[hybrid DFT (HSE06)] VRh [Pmma], on the lattice of NbRh: electronic density of states near the Fermi level (within about 0.2 eV) = 0.534 states/eV per atom, degree of spin polarisation around EF = 31.86 %, largest atomic spin magnetic moment = 2.310 Bohr magnetons
[DFT (LDA)] Zn5HgS4Te2 [R3]: theoretical minimum direct energy gap = 0.622 eV
[DFT (r2SCAN)] AlPu3 [P4mm], biaxial ε∥ = +3.6%, (001) plane: electronic density of states near the Fermi level (within about 0.4 eV) = 1.407 states/eV per atom, largest atomic spin magnetic moment = 4.534 Bohr magnetons
[DFT-PBEsol] Li2HgSiSe3Te [Cc]: harmonic average of the effective mass of holes over crystal directions = 0.586 m₀, E − E(Cm ordering) = -1.381 meV atom⁻¹
[GW (G0W0@HSE06)] Ga4BSbAs4 [Imm2]: theoretical minimum direct energy gap = 0.867 eV
[SevenNet-0 (machine-learned potential)] NaFeO2 [P2/c]: mean atomic volume = 11.0 Å³ per atom [measured: NaFeO2 (Pna21): volume = 13.60 Å³/atom (diffraction)]
[DFT (r2SCAN)] Mg2SnTe3 [P-3m1]: density = 5.340 g/cm^3, avg. NN distance rNN = 3.023 Å, a-axis lattice constant = 4.313 Å, lattice constant c = 10.62 Å, average Mg-site bond length (6 nearest neighbors) = 3.001 Å
[TASK] C18H10Cl2O2S2 [P-1], at a pressure of 1 GPa (remark: doubtful): electron band mass = 5.49 m₀